Calculated properties

Within SCAN, Fe2SiGe [P4/mmm] is found to have a volume of 11 Å3/atom. A (110) thin film of Pt$_{3}$Pd$_{2}$ (approximately 8 Å thick, {100} in cubic notation, with nickel replacing the outermost palladium) was studied in HSE (remark: doubtful), where its electron work function equals 5.1 eV. Within PBEsol+SOC, a 2D sheet of monoclinic TiMnS$_{4}$ [P2/m] (N = 2 layers) is found to have a total magnetic moment per atom of 0.5 μB/atom. Cd substituting for Zn in ZnO2 [Pa-3] (1 in 16) was studied in r²SCAN, where its calculated widest gap in the density of states around E$_{F}$ equals 2.804 eV and its calculated gap between the highest occupied and lowest unoccupied levels equals 2.804 eV. When ZnO2 (Pa-3) is measured, the band gap is 4.6 eV (nanostructure, optical absorption). Within r²SCAN, rhombohedral YbAgO$_{2}$ [R$\bar{3}$m] is found to have a DOS near E$_{F}$ (about ±0.4 eV) of 2.188 states/eV per atom. A substitutional Mo impurity at the Fe site (4-fold site) in cubic iron(II,III) oxide [Fd$\bar{3}$m] (1 out of 12) was studied in HISS, where its M$_{tot}$ per cell equals 48 Bohr magnetons and its maximum atom-resolved spin moment equals 4.122 Bohr magnetons. The (110) surface of NbPd3Zn2 [P4/mmm] (4.0 Å film) was studied in HSEsol, where its calculated band gap equals 0.0 eV. Within r²SCAN, monoclinic Au$_{2}$Pd$_{3}$Sn$_{2}$(100) surface [C2/m] (9.0 Å thick film) is found to have a surface energy σ of 1.1 J/m^2. trigonal BaMgZn$_{2}$Ga$_{2}$ [P$\bar{3}$m1] was studied in GGA-PBEsol, where its DOS near E$_{F}$ (about ±0.4 eV) equals 0.435 states/eV per atom. cubic NiAu$_{7}$ [Fm$\bar{3}$m] was studied in HISS (remark: doubtful: the average over energy may be far from the value at the Fermi level itself, and can even change the other way), where its DOS near E$_{F}$ (about ±0.4 eV) equals 0.251 states/eV per atom. Sb substituting for S (site 2 of 4) in Ag2ZnSiS4 [Pc] (1 in 16) was studied in HSE, where its calculated widest gap in the density of states around E$_{F}$ equals 1.093 eV, its calculated gap between the highest occupied and lowest unoccupied levels equals 1.093 eV, its M$_{tot}$ per cell equals 1 Bohr magnetons and its maximum atom-resolved spin moment equals 0.261 Bohr magnetons. In experiments on undoped Ag2ZnSiS4 (monoclinic, Pc), the band gap is 3.28 eV (direct). tetragonal Hg$_{2}$SeTe [I$\bar{4}$2d] was studied in HSE, where its calculated band gap equals 0.0 eV. Within GGA-PBEsol, the (10-10) surface of LuCuAl [P-62m] (6.0 Å film) (remark: doubtful) is found to have a DOS near E$_{F}$ (about ±0.2 eV) of 0.906 states/eV per atom. Rb substituting for Cs in Cs2HgF4 [I4/mmm] (25% Rb) was studied in DD-r2SCANH, where its calculated widest gap in the density of states around E$_{F}$ equals 6.040 eV and its calculated gap between the highest occupied and lowest unoccupied levels equals 6.040 eV. A substitutional W impurity at the Nb site in orthorhombic NbPd$_{2}$ [Immm] (W doping level: 20%) was studied in optB88-vdW, where its DOS near E$_{F}$ (about ±0.4 eV) equals 0.623 states/eV per atom. A substitutional Sn impurity at the Pb site in trigonal CsPbInCl$_{6}$ [P312] (1 out of 6) was studied in vdW-DF3-opt2 (remark: doubtful: it includes the strain energy of another functional's geometry), where its substitution energy E$_{sub}$ equals 0.4 eV. rhombohedral Pd$_{2}$NiGe$_{4}$(11$\bar{2}$0) surface [R$\bar{3}$m] (3.9 Å thick film) was studied in r²SCAN, where its mean nearest-neighbour distance equals 2.388 Å, its film thickness t from the outermost nuclear positions equals 2.126 Å and its shortest interatomic distance equals 2.278 Å. Within r²SCAN, Rh substituting for Ru in RuO2 [P42/mnm] (1 in 8) is found to have a substitution energy E$_{sub}$ of 0.4 eV. A neutral H interstitial defect in rhombohedral Ca$_{2}$LaFeO$_{6}$ [R$\bar{3}$] (calculated in a cell of 40 atoms) was studied in DD-r2SCANH (remark: not the ground state), where its calculated widest gap in the density of states around E$_{F}$ equals 1.974 eV, its calculated gap between the highest occupied and lowest unoccupied levels equals 1.974 eV, its M$_{tot}$ per cell equals 13 Bohr magnetons and its maximum atom-resolved spin moment equals 3.328 Bohr magnetons. Within r²SCAN, orthorhombic KHgC$_{2}$N$_{2}$I [Cmcm] is found to have an a-axis lattice constant of 4.443 Å, a lattice constant b of 16.21 Å and a unit cell dimension c of 9.688 Å. A neutral Au antisite on the Sn site (site 1 of 3) in trigonal Au$_{4}$Ga$_{3}$Sn$_{3}$ [P3m1] (calculated in a cell of 40 atoms) was studied in r²SCAN, where its mean outward displacement of first-shell atoms from the defect site equals 0.047 Å and its greatest distance moved by any host atom equals 0.194 Å. Within RPA@r2SCAN, tetragonal ZrTiNi$_{2}$Ge$_{2}$ [P$\bar{4}$m2] is found to have a formation energy referenced to the F$\bar{4}$3m phases of TiNiGe and ZrNiGe of 23.59 meV per atom. orthorhombic silver thioarsenate(100) surface [Pmn2$_{1}$] (11.6 Å thick film) was studied in HISS, where its calculated lowest direct bandgap equals 2.802 eV. orthorhombic Zr$_{8}$C$_{5}$N [Immm] was studied in vdW-DF-C09 (remark: doubtful: it includes the strain energy of another functional's geometry), where its E$_{f}$ equals -1.1 eV atom⁻¹. monoclinic Bi$_{2}$SO$_{6}$(001) surface [C2/c] (7.8 Å thick film) was studied in HSE, where its EA equals 2.3 eV. Within r²SCAN, orthorhombic Sc$_{6}$Au$_{5}$Ga(010) surface [Cmmm] (7.1 Å thick film) is found to have an electron work function of 3.7 eV. hexagonal Fe$_{2}$Mo [P6$_{3}$/mmc] was studied in PBEsol+SOC (remark: doubtful), where its total magnetic moment per atom equals 0.4 μB/atom. Within HSE, a substitutional Ba impurity at the Sr site (site 1 of 2) in alpha-strontium metasilicate (1 out of 6) is found to have a calculated widest gap in the density of states around E$_{F}$ of 6.341 eV and a calculated gap between the highest occupied and lowest unoccupied levels of 6.341 eV. Within HISS, a (110) film of V2MoPd (about 11 Å thick) is found to have a DOS near E$_{F}$ (about ±0.2 eV) of 0.565 states/eV per atom. Within PBEsol+SOC, tetragonal MgTaRh$_{2}$(110) surface [P4/mmm] (6.4 Å thick film) is found to have an electron work function of 4.5 eV. A (10-10) film of VIrGa (about 12 Å thick (on the ordered crystal's own axes)) was studied in LDA, where its DOS near E$_{F}$ (about ±0.2 eV) equals 0.862 states/eV per atom. A substitutional Zn impurity at the Al site (next to 8 Al and 4 Ta) in tetragonal Ta$_{4}$Al$_{5}$ [I4/mmm] (1 out of 15) was studied in PET-MAD-S 1.6 (machine-learned potential), where its substitution energy E$_{sub}$ equals 0.1 eV.